DFT-LDA run on TiSi2C3 (space group P3m1, No. 156) (remark: doubtful: it includes the strain energy of another functional's geometry) finished: E_f = 0.4 eV per atom
DFT (r2SCAN) run on MgSnN2 (space group R-3m, No. 166) finished: K0 = 177 GPa
r²SCAN+D3(BJ) run on C2H9N4O4As (space group Cc), at 0.5 GPa (remark: doubtful: two programs disagree under rVV10) finished: b = 6.621 Å, unit-cell parameter c = 16.19 Å, (V − V0)/V0 = -2.795 %
DFT (r2SCAN) run on V3B4 (space group Immm, No. 71), +3% uniaxial strain parallel to [001] finished: lattice parameter a = 2.961 Å, b = 3.008 Å, unit-cell parameter c = 13.56 Å, ρ_calc = 5.392 g/cc, average nearest-neighbour interatomic distance = 1.970 Å, shortest bond length from B to its first coordination sphere = 1.764 Å [expt.: V3B4 (Immm): a = 2.982, b = 3.06, c = 13.225 Å (295 K, diffraction, on the paper's own axes); unstrained V3B4 (orthorhombic, Immm): density = 5.43 g/cm³ (theoretical density)]
DFT (r2SCAN) run on Ir3B2 (space group Imma, No. 74), -1% uniaxial strain parallel to [001] finished: atomic volume = 12 Å³/atom
MACE-MPA-0 (machine-learned potential) run on Hf5Ga2C3 (space group R-3m, No. 166), under biaxial strain of -1.6% in the (10-10) plane finished: energy relative to the unstrained structure = 7.316 meV/atom, mean in-plane stress σ∥ (positive = tensile) = -4.847 GPa
DFT (PBEsol) run on Mn2Al (space group I4/mmm), -1% biaxial strain in the (110) plane finished: electronic DOS in a window of about ±0.2 eV centered on the Fermi energy = 0.859 states/eV per atom, ⟨vF⟩ = 2.266 10⁵ m/s, energy relative to the unstrained structure = 3.258 meV/atom, mean in-plane stress σ∥ (positive = tensile) = -4.770 GPa
r²SCAN+D3(BJ) run on C7H4Cl2O (space group P21) finished: minimum optical phonon frequency ω_min at the Γ point (imaginary modes negative) = 22.38 cm⁻¹
rSCAN run on Ba2SnGeO6 (space group P4/mmm), -1.2% biaxial strain in the (001) plane finished: atomic volume = 13 Å³/atom
DFT (PBEsol) run on Pb2Cd2BeSe5 (space group Cm, No. 8) finished: atomic volume = 28 Å³/atom
DFT-LDA run on SrPbSn2O6 (space group I-42m), +1.5% biaxial strain in the (100) plane finished: reciprocal of the direction-averaged inverse hole effective mass = 1.317 m0
hybrid DFT (HSE06) run on Pt2PbGe2 (space group P63/mmc) finished: calculated energy band gap = 0.0 eV
BLYP run on ScMn2P2 (space group I4/mmm, No. 139) finished: E_f = -0.8 eV per atom
DFT (PBEsol) run on Sn4Pb2STe5 (space group P3m1, No. 156), +3% uniaxial strain parallel to [11-20] finished: atomic volume = 31 Å³/atom
vdW-DF3-opt2 run on Hf5Al4 (space group P63/mcm, No. 193) finished: atomic volume = 19 Å³/atom
hybrid DFT (HSE06) run on Ba2SnTe3 (space group C2/c) finished: shortest bond length from Ba to its first coordination sphere = 3.460 Å, maximum first-shell bond length around barium = 3.515 Å
rMS-RPBEl run on Pd2Ga3 (space group P63/mmc, No. 194) finished: E_f = -0.5 eV per atom
hybrid DFT (HSE06) run on Cr3Fe (space group Pm-3n, No. 223) (remark: doubtful) finished: calculated energy band gap = 0.0 eV
QSGW run on Xe (space group Im-3m), at 1.5 GPa finished: strong-absorption onset (α = 10 μm⁻¹) = 10.39 eV, reflectance at 589 nm = 4.674 %, refractive index n (λ = 589 nm) = 1.552, extinction coefficient at 589 nm = 0.000, refractive index n (λ = 193 nm) = 1.667, extinction coefficient at 193 nm = 0.000 [expt.: Xe (solid, Fm-3m) at ambient pressure: refractive index = 1.443 (at 546.1 nm, solid at the triple point)]
PET-OMat-S (machine-learned potential) run on Ti2IrGa3 (space group R-3m, No. 166) finished: minimum optical phonon frequency ω_min at the Γ point (imaginary modes negative) = 36.61 cm⁻¹
PET-OMat-S (machine-learned potential) run on TaRhCoZn (space group F-43m, No. 216) finished: E_f = -0.4 eV per atom
DFT (PBEsol) run on ScZnGaO4 (space group R3m, No. 160) finished: atomic volume = 11 Å³/atom
DFT (PBEsol) run on TiSiC2 (space group P-4m2, No. 115) finished: effective mass of electrons = 0.50 m0
DFT (r2SCAN) run on RhAuCu4 (space group Pmmm, No. 47), under biaxial strain of +3% in the (001) plane finished: lattice parameter a = 2.846 Å, b = 3.492 Å, unit-cell parameter c = 8.008 Å, ρ_calc = 11.56 g/cc, average nearest-neighbour interatomic distance = 2.590 Å, shortest bond length from Au to its first coordination sphere = 2.671 Å
PBEsol+SOC run on PtPd3Fe4 (space group I4/mmm, No. 139), spin-polarized, FM finished: electronic DOS in a window of about ±0.4 eV centered on the Fermi energy = 0.751 states/eV per atom, maximum local spin moment = 2.863 μ_B, magnitude of the largest atomic orbital magnetic moment = 0.075 μ_B
rVV10 run on HfTaSe3Te (space group P3m1, No. 156) finished: minimum optical phonon frequency ω_min at the Γ point (imaginary modes negative) = 21.88 cm⁻¹
rigid-ion Morse (force field) run on SnSi3O8 (space group Immm, No. 71), under uniaxial strain of -2.25% in the [100] direction, other dimensions fixed finished: energy relative to the unstrained structure = 8.537 meV/atom, stress along the uniaxial loading direction (positive for tension) = -13.60 GPa
DFT (PBEsol) run on Y3PS2 (space group C2/m), Immm order finished: calculated energy band gap = 0.0 eV
OFR2 run on Ca2NiCd3Ga4 (space group P-4m2) (remark: doubtful) finished: electronic DOS in a window of about ±0.2 eV centered on the Fermi energy = 0.456 states/eV per atom
MACE-MPA-0 (machine-learned potential) run on BaTiPb2O6 (space group P4mm, No. 99) (remark: without LO-TO splitting) finished: top zone-centre optical mode = 765 cm⁻¹
GW (G₀W₀@r²SCAN) run on Sn3HfSSe7 (space group Cm, No. 8), -0.5% uniaxial strain parallel to [010] finished: calculated Eg^dir = 1.110 eV
DFT-LDA run on Ag2CuAl (space group P4/mmm) finished: electronic DOS in a window of about ±0.2 eV centered on the Fermi energy = 0.291 states/eV per atom, ⟨vF⟩ = 11.34 10⁵ m/s